Formula, Space group, System, Theory, Result, experiment
C14 YOs2, P63/mmc, -, rev-vdW-DF2, a-axis lattice constant 5.292 angstrom; c lattice constant 8.838 angstrom, "a = 5.307, c = 8.786 Å (MgZn2 type (C14))"
M-type hexaferrite PbFe12O19, -, -, DFT-r2SCAN, local spin moment on Fe 3.83 Bohr magnetons, -
beryllium telluride, "F-43m, no. 216", -, vdW-DF2, E_f -0.39 eV/atom, -
Mn3Al2Si3O12, Ia-3d, -, MS2, isotropic shear modulus 90.8 GPa; Young's modulus of a randomly oriented polycrystal 233 GPa; aggregate Poisson's ratio 0.281; elastic modulus C11 302 GPa; elastic modulus C12 114 GPa; elastic modulus C13 114 GPa, "shear modulus 96.3 GPa (spessartite, garnet, single crystal, 298 K, 95 mol% spessartite), Poisson's ratio 0.274 (garnet, 298 K, Hill average from single-crystal constants, resonance), C11 309.5 GPa (spessartite, garnet, single crystal, 298 K, 95 mol% spessartite), C12 114 GPa (295 K, Brillouin scattering)"
GdPdBi, F-43m, -, DFT-r2SCAN, cell volume per atom 25.4 Å3/atom, -
Ta2Sn2O7, "Fd-3m, no. 227", -, SCAN, computed band gap Eg 1.69 eV, -
orthorhombic potassium cyanide, "Pmmn, no. 59", -, HSEsol, isotropic shear modulus 6.17 GPa; Young's modulus of a randomly oriented polycrystal 16.5 GPa; aggregate Poisson's ratio 0.341, -
tricesium arsenide, "P63cm, no. 185", geometry from r2SCAN plus rVV10 nonlocal correlation, an optimally tuned hybrid with spin-orbit coupling, computed band gap Eg 0.88 eV, -